Computed values

With SCAN+rVV10, we obtain for AlPS$_{2}$TeSe in P1 a cell volume per atom of 25.9 Å^3/atom. With r2SCAN+SOC, we obtain for Cd$_{4}$Zn$_{4}$S$_{7}$Se in P3m1 a cell volume per atom of 22.7 Å^3/atom. With PET-OMat-S (machine-learned potential), we obtain for Zr2NbC3 in I4/mmm a cell volume per atom of 12.5 Å^3/atom. With DFT-r2SCAN, we obtain for Hf$_{6}$ScInN$_{2}$ in Amm2 a cell volume per atom of 18.2 Å^3/atom. Calculations on ZrRuAl in Cmcm with DFT-HSE06 yield a cell volume per atom of 17.0 Å^3/atom. With optPBE-vdW, we obtain for HfZr3Sb2 in P1 a cell volume per atom of 22.9 Å^3/atom. With DFT-PBEsol, we obtain for La$_{2}$AuCu in P4/mmm a cell volume per atom of 24.3 Å^3/atom. With GFN1-xTB (tight binding), we obtain for Sn$_{4}$PbGeSi$_{2}$ in I$\bar{4}$ a cell volume per atom of 30.1 Å^3/atom. With DFT-r2SCAN, we obtain for MgSn2HgTe4 in P2/m a cell volume per atom of 29.9 Å^3/atom. Calculations on LaYGaSi in F$\bar{4}$3m with PBEsol+SOC yield a cell volume per atom of 23.2 Å^3/atom. Calculations on GdCoSi in P4/nmm with SOGGA yield a cell volume per atom of 16.9 Å^3/atom. Calculations on CdPbF$_{6}$ in R$\bar{3}$ (+1.5% (0001) biaxial strain) with DFT (LDA) yield a cell volume per atom of 14.1 Å^3/atom. Calculations on ZnInGaS4 in I-4 with BEEF-vdW yield a cell volume per atom of 23.4 Å^3/atom. Calculations on ordered Nb$_{0.5}$Ta$_{0.5}$B in Pmc2$_{1}$ with DFT (LDA) yield a cell volume per atom of 11.0 Å^3/atom. With HSE06+D3(BJ), we obtain for SnPtSSe$_{3}$ in P3m1 a cell volume per atom of 21.5 Å^3/atom. Calculations on HfTiO4 in I41md (+2.4% uniaxial strain along [001]) with PET-OMat-S+D3(BJ) (machine-learned potential) yield a cell volume per atom of 11.6 Å^3/atom. Calculations on Hf$_{2}$TiN in Immm with PET-OMat-S (machine-learned potential) yield a cell volume per atom of 16.3 Å^3/atom. Calculations on Sr$_{2}$Cu$_{3}$Ge in R$\bar{3}$m with optB88-vdW yield a cell volume per atom of 20.2 Å^3/atom. Calculations on HfCrSi2C4 in P3m1 with DFT-r2SCAN yield a cell volume per atom of 11.9 Å^3/atom. With DFT-HSE06, we obtain for SrCaAlGa in F$\bar{4}$3m a cell volume per atom of 27.8 Å^3/atom. Calculations on EuOCl in R-3m with DFT-r2SCAN yield a cell volume per atom of 21.0 Å^3/atom. Measurements on EuOCl (P4/nmm) find a volume of 17.54 Å³/atom (diffraction). Calculations on MgCu2GeTe4 in I-42m with DFT-r2SCAN yield a cell volume per atom of 28.4 Å^3/atom. With HISS, we obtain for WFe$_{3}$ in Pm$\bar{3}$m (remark: doubtful) a cell volume per atom of 14.8 Å^3/atom. With DFT-PBEsol, we obtain for Mg$_{2}$ScZrAu$_{2}$In$_{2}$ in P$\bar{4}$m2 a cell volume per atom of 19.6 Å^3/atom.